## Ti6In6PN2 in C2/m
PBEsol results
atomic volume: 17.3 Å³/atom

## MgCd₂STe₂ in #8
HSE06 results
atomic volume: 31.0 Å³/atom

## BaAlGeF in #129
r²SCAN results
atomic volume: 22.1 Å³/atom

## RbKNa2Se2 in P4mm
PBEsol results
atomic volume: 29.4 Å³/atom

## hafnium iron palladium antimonide (Hf₂FePdSb₂) in #122
HSE06 results
atomic volume: 19.5 Å³/atom

## Mg₃Zr₃Sc intermetallic in #63
r²SCAN results
atomic volume: 23.1 Å³/atom

## WRh₂ intermetallic in #141
PET-MAD-S 1.6 (machine-learned potential) results
atomic volume: 14.3 Å³/atom

## cobalt nickel silicide (CoNiSi₂) in #4
r²SCAN results
atomic volume: 10.8 Å³/atom

## SrGaAlSe4 in P4/nbm
PET-OMat-S+D3(BJ) (machine-learned potential) results
atomic volume: 26.1 Å³/atom

## zinc telluride (ZnTe) in #166
rVV10 results
atomic volume: 29.0 Å³/atom
observed: ZnTe (F-43m): volume = 28.22 Å³/atom (diffraction)

## CdHg2SSe2 in Cmc21
r²SCAN results
atomic volume: 28.1 Å³/atom

## scandium platinum silicide (ScPt₂Si) in #63
HSE06 results
atomic volume: 15.8 Å³/atom

## ZnInNO in #29
PBEsol results
atomic volume: 13.7 Å³/atom

## Sr2Ti2As2OF2 in I4/mmm
r2SCAN+SOC results
atomic volume: 17.7 Å³/atom

## ScAg₅ intermetallic in #216
PBEsol results
atomic volume: 18.1 Å³/atom

## HfSn2S4Se2 in C2/m
rVV10 results
atomic volume: 24.7 Å³/atom

## Ni₂AuIn intermetallic in #183
r²SCAN results
atomic volume: 16.3 Å³/atom

## Cd₄Hg₄TeS₇ in #1
Stillinger-Weber (force field) results
atomic volume: 26.0 Å³/atom

## zirconium niobium telluride (ZrNb₂Te₆) in #12
r2SCAN+D3(BJ) results
atomic volume: 27.6 Å³/atom

## P in #164
r2SCAN+D3(BJ) results
remark: doubtful: it relaxed to a cell whose proportions differ from the given one's by over 8%
atomic volume: 21.1 Å³/atom
observed: P (Cmce): volume = 19.03 Å³/atom (293 K, diffraction)

## copper zinc oxide (Cu₂ZnO₃) in #59
MACE-MPA-0 (machine-learned potential) results
atomic volume: 10.8 Å³/atom

## Cu4ZnCdSi2S4Se4 in P1
PBEsol results
remark: doubtful: it relaxed to a cell whose proportions differ from the given one's by over 8%
atomic volume: 19.6 Å³/atom

## Fe₂SiGe in #123
r²SCAN results
atomic volume: 10.9 Å³/atom

## Mo₄BSi in #124
PET-OMat-S (machine-learned potential) results
atomic volume: 13.4 Å³/atom

## Ti4BiSb3 in R3
PBEsol results
atomic volume: 19.5 Å³/atom

## RbCdBiBrCl₅ in #1
PET-OMAD-S (machine-learned potential) results
atomic volume: 33.6 Å³/atom

## Y4N2S2Se in C2/m
HSE06 results
atomic volume: 21.7 Å³/atom

## Cd₄AlGa₃As₄S₄ in #160
SevenNet-0 (machine-learned potential) results
atomic volume: 24.7 Å³/atom

## BaSr2Zn4 in Immm
r²SCAN results
atomic volume: 30.1 Å³/atom

## MgTiAu₄ intermetallic in #123
r²SCAN results
atomic volume: 17.1 Å³/atom

## Ba₂Sr₂Ca₃ intermetallic in #2
r²SCAN results
atomic volume: 52.1 Å³/atom

## indium gallium selenide (In₃GaSe₄) in #8
PET-OMAD-S+D3(BJ) (machine-learned potential) results
atomic volume: 26.3 Å³/atom